DFT results

BiTe2Cl4 in P-1, lattice fixed to that of BiTe2Br4 / r2SCAN+D3(BJ) / theoretical band gap: 1.39 eV
ordered Ba2.5Sr1.5CaZn in I4mm, I4mm ordering, 53% unlike pairs / HSE12s+SOC / density of states within about 0.4 eV of the Fermi level: 1.120 states/eV per atom
AlZnRhIr in P-43m / r2SCAN / formation energy: -0.77 eV/atom
B2 FeRh / r2SCAN / density of states within about 0.2 eV of the Fermi level: 0.853 states/eV per atom / mean Fermi velocity: 3.237 10⁵ m/s / spin polarisation near the Fermi level: -82.30 % / shear modulus (Hill average): 85.53 GPa / Young's modulus (Hill average): 226.6 GPa / elastic constant C12: 173.2 GPa; vs experimental value: Young's modulus 170 GPa (measured Young's modulus)
rock-salt GaAs in Fm-3m / PBEsol / density of states within about 0.2 eV of the Fermi level: 0.536 states/eV per atom / mean Fermi velocity: 9.535 10⁵ m/s
Y4Li4Ba in I4/mmm / PBEsol / density of states within about 0.2 eV of the Fermi level: 1.145 states/eV per atom / elastic constant C11: 51.81 GPa / elastic constant C12: 0.97 GPa / elastic constant C13: 12.26 GPa / elastic constant C33: 44.73 GPa / elastic constant C44: 12.04 GPa
CH6BF4N3 in R3m / rVV10 (remark: doubtful) / hole mass (harmonic mean over directions): 3.657 m_e
W2P3 in C2/m / r2SCAN / density of states within about 0.2 eV of the Fermi level: 0.301 states/eV per atom
USbBi in P4/nmm, (100) in-plane biaxial strain of +1.2% / PBEsol / volume: 27.5 Å³/atom
Bi3SbSeTe5 in Pm, (001) in-plane biaxial strain of +0.5% / HSEsol / theoretical band gap: 0.49 eV
ordered In0.5Al0.5Te in Cm / HSE06 / lattice constant a: 6.899 Å / lattice constant b: 12.67 Å / lattice constant c: 6.865 Å / density: 5.068 g/cm³ / mean distance to the nearest neighbour: 2.768 Å / β of the conventional cell: 119.9 °
AgMo in Pmma / SevenNet-0 (machine-learned potential) / formation energy: 0.43 eV/atom